First-principles data

* cubic perovskite CoRbF3: r2SCAN spin moment per Co atom 2.60 μ_B; vs expt.: CoRbF3 (phase not stated): ordered moment 3 μB (for Co, 4.2 K)
* α-CoI2: rVV10 spin moment per Co atom 1.34 μ_B
* cubic GaVCo2 (Fm-3m): r2SCAN+D3 spin moment per Co atom 1.10 μ_B, spin moment per V atom 0.02 μ_B
* alpha-Co2SiO4: MS2 spin moment per Co atom 2.55 μ_B; vs expt.: ordered moment 3.37 μB (olivine, single crystal, for Co, 2.5 K, Co2 site (x,1/4,z), total moment, single-crystal neutron diffraction)
* cubic perovskite CoKF3: revTPSS spin moment per Co atom 2.52 μ_B; vs expt.: ordered moment 3.3 μB (perovskite, for Co)
* Co3O4 (Fd-3m): r2SCAN+D3 (remark: D3 may have made this false) spin moment per Co atom 2.33 μ_B; vs expt.: ordered moment 3.26 μB (for Co²⁺ on the tetrahedral site, at 4.2 K, by neutron diffraction)
* L21 FeCo2Ge: LDA spin moment per Co atom 1.20 μ_B, spin moment per Fe atom 2.58 μ_B; vs expt.: ordered moment 2.56 μB (for Fe, 5 K, powder neutron diffraction)
* cubic Laves phase Co2Ta: OFR2 spin moment per Co atom 0.38 μ_B
* cubic CoSe2: HSE06+D3 (remark: D3 may have made this false) spin moment per Co atom 1.14 μ_B
* orthorhombic Fe2CoO4 (Imma): r2SCAN0 spin moment per Co atom 2.62 μ_B, spin moment per Fe atom 4.08 μ_B
* orthorhombic CoBaF4 (Cmc21): HSEsol spin moment per Co atom 2.61 μ_B; vs expt.: ordered moment 3.4 μB (for Co, 4.7 K)
* L12-ordered Pt3Co: r2SCAN+D3 spin moment per Co atom 2.28 μ_B, spin moment per Pt atom 0.30 μ_B; vs expt.: ordered moment 1.64 μB (for Co, polarized neutron diffraction), ordered moment 0.26 μB (L1_2 ordered, for Pt, bulk, chemically ordered, polarized neutron scattering)